DFT results

According to r2SCAN meta-GGA, Li2Al2W3TeO16 (P1) has a formation enthalpy of -2.33 eV per atom.
In experiments on LaNbO4 (C2/c), the optical gap is 4.35 eV (from a fit that allows for excitons, at an unstated temperature, by diffuse reflectance, on a powder). According to HSE06 hybrid DFT, tetragonal LaNbO4 has a calculated min. direct gap of 5.85 eV.
At the HSE06 hybrid DFT level, GaCr2VO6 (C2/c) shows a net magnetization of 0.00 Bohr magnetons per atom.
According to r²SCAN+rVV10, BaPtTe2 (Cmcm) has a formation enthalpy of -1.05 eV per atom.
At the r2SCAN meta-GGA level, Hg12Zn6MoO17 (Cm) shows a net magnetization of 0.00 Bohr magnetons per atom.
At the r2SCAN meta-GGA level, the (0001) Al2W3N6 surface (P6322) shows a surface energy γ of 2.64 J m-2.
According to a learned potential (on structures that it relaxed and DFT didn't), Fe2(SO4)3 (R-3) (ion: H, by: interstitial, directions: 3) has a MLIP hydrogen interstitial migration energy for three-dimensional diffusion of 0.58 eV.
According to r2SCAN meta-GGA, the (11-2) MgHf4N2S4 surface (P2/m) has a surface energy γ of 0.81 J m-2.
At the r2SCAN meta-GGA level, the (0001) surface of Ag3Au2Zn2 (R-3m) (slab: large) shows a r2SCAN-calculated adsorption energy E_ads for OH of 1.00 eV, a r2SCAN-calculated adsorption energy E_ads for OOH of 4.30 eV and an E_ads(OH) − E_ads(OOH) (r2SCAN) of -3.3 eV.
At the r²SCAN+rVV10 level, PdAgBi (P63/mmc) shows a formation enthalpy of -0.09 eV per atom.
According to r2SCAN meta-GGA, PdCrO4 (Pmn21) (remark: the magnetic order is undecided) has a net magnetization of 0.00 Bohr magnetons per atom.
According to r2SCAN meta-GGA, CsY3Ru8Ge4Si2As2 (P4/mmm) has a mean atomic volume of 19.2 Å^3/atom.